Simulation summary

Zn3SeTe2 (space group P63mc) | SevenNet-l3i5 (machine-learned potential) | volume 27.7 Å³/atom
ScNi2Cu4 (space group Pnma) | DFT-PBE | volume 13.2 Å³/atom
trigonal ZrMoN2 (space group P-3m1, No. 164) | PET-OMat-S (machine-learned potential) | shear modulus (Hill average) 147.6 GPa | Young's modulus (Hill average) 372.0 GPa | elastic constant C11 393.5 GPa | elastic constant C12 121.3 GPa | elastic constant C13 212.5 GPa | elastic constant C33 515.2 GPa
SrCaNbZrO6 (space group F-43m) | DFT-r2SCAN | computed band gap 0.00 eV
SrMn2As2 (space group P-3m1), spins alternating (11-20) planes | DFT-PBEsol | density 5.389 g/cm³ | mean distance to the nearest neighbour 2.586 Å
W2MoO9 (space group Cmmm), -0.8% uniaxial strain along [001] | DFT-PBE (remark: doubtful: the gap is so narrow that the bands may be inverted) | electron effective mass 0.23 m_e
cubic perovskite lanthanum aluminate, +1% biaxial strain in the (001) plane | PBE+D3(BJ) | volume 11.1 Å³/atom [expt.: unstrained LaAlO3 (Pm-3m): volume = 11.08 Å³/atom (diffraction)]
Li2NiFeO4 (space group I-4m2) | DFT-PBEsol | magnetic moment 0.45 μB/atom
hexagonal close-packed technetium, +2.4% uniaxial strain along [1-100] | vdW-DF-cx (remark: doubtful) | energy relative to the unstrained cell 8.620 meV/atom
hexagonal barium sulfide (BaS) (space group P63/mmc, No. 194), +2.4% uniaxial strain along [1-100] | HSE06@PBE | computed smallest direct gap 3.338 eV [expt.: unstrained BaS (phase not stated): smallest direct gap = 3.94 eV (2 K, at X)]
bcc molybdenum | PET-OMat-S (machine-learned potential) | shear modulus (Hill average) 110.2 GPa | Young's modulus (Hill average) 287.7 GPa | elastic constant C11 434.9 GPa | elastic constant C12 152.2 GPa | elastic constant C44 93.22 GPa | Poisson's ratio (Hill average) 0.305 [expt.: shear modulus = 126 GPa (bcc), Young's modulus = 320 GPa (bcc, 293 K), C11 = 455 GPa (single crystal), C12 = 176 GPa (bcc), C44 = 109 GPa (single crystal, 293 K), Poisson's ratio = 0.293 (fiber)]
HfTi3O8 (space group R-3m), on the lattice of HfZr3O8 | DFT-PBEsol | hole mass (harmonic mean over directions) 0.625 m_e
gamma-GeTe (space group Pnma) | rev-vdW-DF2 | volume 27.0 Å³/atom [expt.: GeTe (Fm-3m): volume = 27.16 Å³/atom (diffraction)]
tetragonal Cd2ZnN2 (space group I4/mmm, No. 139), +1.5% uniaxial strain along [110], other dimensions held | DFT-PBEsol | mean distance to the nearest neighbour 2.065 Å | shortest distance from Zn to its first shell of neighbours 1.841 Å | longest distance from Zn to its first shell of neighbours 1.841 Å
orthorhombic Ga3P2As (space group Imm2, No. 44) | DFT-PBE | computed smallest direct gap 0.951 eV
BaSrO2 (space group R-3m), -3% biaxial strain in the (0001) plane | PBEsol+D3(BJ) | static dielectric constant 29.8
carobbiite (potassium fluoride), -1% uniaxial strain along [001] | DFT-PBEsol | electron effective mass 0.54 m_e
monoclinic Ti3PtAl4 (space group Pm, No. 6) | PET-OMAD-S (machine-learned potential) | formation energy -0.50 eV/atom
orthorhombic In2Ga4AlAs7 (space group Imm2, No. 44) | DFT-PBE (remark: doubtful: the gap is so narrow that the bands may be inverted) | hole mass (harmonic mean over directions) 0.057 m_e
tetragonal indium tantalate (InTaO4) (space group P-4m2, No. 115) | MACE-MPA-0 (machine-learned potential) | volume 11.6 Å³/atom [expt.: InTaO4 (P2/c): volume = 11.98 Å³/atom (diffraction)]
cubic lithium bismuthide, +2.4% biaxial strain in the (001) plane | DFT-PBE (remark: doubtful: the gap is so narrow that the bands may be inverted) | electron effective mass 0.36 m_e
cubic strontium titanate (space group Pm-3m, No. 221) | DFT-r2SCAN | density 5.109 g/cm³ | mean distance to the nearest neighbour 2.115 Å | lattice constant a 3.907 Å | mean distance from the Sr site to its 12 nearest neighbours 2.763 Å [expt.: density = 5.122 g/cm³ (293 K), a = 3.905 Å (perovskite, 298 K)]
beta-silicon nitride, +2.4% biaxial strain in the (0001) plane | DFT (LDA) | computed smallest direct gap 4.517 eV [expt.: unstrained Si3N4 (cubic spinel, Fd-3m): band gap = 4.8 eV (powder, soft X-ray absorption and emission spectroscopy)]
monoclinic FeTi2S2Se2 (space group C2/m, No. 12), at 20 GPa | DFT-PBE | density of states within about 0.2 eV of the Fermi level 0.452 states/eV per atom
monoclinic Ge2Bi2Te5 (space group Cm, No. 8), +1.6% biaxial strain in the (001) plane, other dimensions held | DFT-PBE | mean distance to the nearest neighbour 2.874 Å | shortest distance from Ge to its first shell of neighbours 2.743 Å | longest distance from Ge to its first shell of neighbours 3.446 Å
alpha-aluminum hydride, +1% uniaxial strain along [0001] | DFT (LDA) | volume 7.8 Å³/atom [expt.: unstrained AlH3 (Pnnm): volume = 9.52 Å³/atom (293 K, diffraction)]
hexagonal TaSiC2 (space group P63mc, No. 186) | DFT-r2SCAN | volume 12.3 Å³/atom
ferroelectric orthorhombic zirconia, -1% biaxial strain in the (001) plane | TPSS | computed smallest direct gap 4.105 eV [expt.: unstrained ZrO2 (monoclinic, P21/c): smallest direct gap = 5.3 eV (electron energy loss spectroscopy)]
tetragonal Sr3SnTiO7 (space group I4mm, No. 107) | rigid-ion Morse (force field) | shear modulus (Hill average) 67.75 GPa | Young's modulus (Hill average) 172.9 GPa | elastic constant C11 225.6 GPa | elastic constant C12 76.02 GPa | elastic constant C13 83.28 GPa | elastic constant C33 220.9 GPa
ilmenite-type magnesium metastannate, -1% biaxial strain in the (0001) plane | rigid-ion Morse (force field) | energy relative to the unstrained cell 2.468 meV/atom | mean in-plane stress, positive in tension -3.526 GPa
PrTiO3 (space group R-3c), +1% biaxial strain in the (0001) plane | DFT-PBE | density of states within about 0.2 eV of the Fermi level 1.211 states/eV per atom | spin polarisation near the Fermi level 73.03 % | largest spin moment on one atom 2.179 μB | energy relative to the unstrained cell 2.296 meV/atom | mean in-plane stress, positive in tension 3.084 GPa [expt.: unstrained PrTiO3 (phase not stated): ordered moment = 1.35 μB (for Pr, 7 K, neutron diffraction)]
trigonal Cd4SSeTe2 (space group P3m1, No. 156), -1% uniaxial strain along [0001] | DFT-r2SCAN | computed band gap 0.65 eV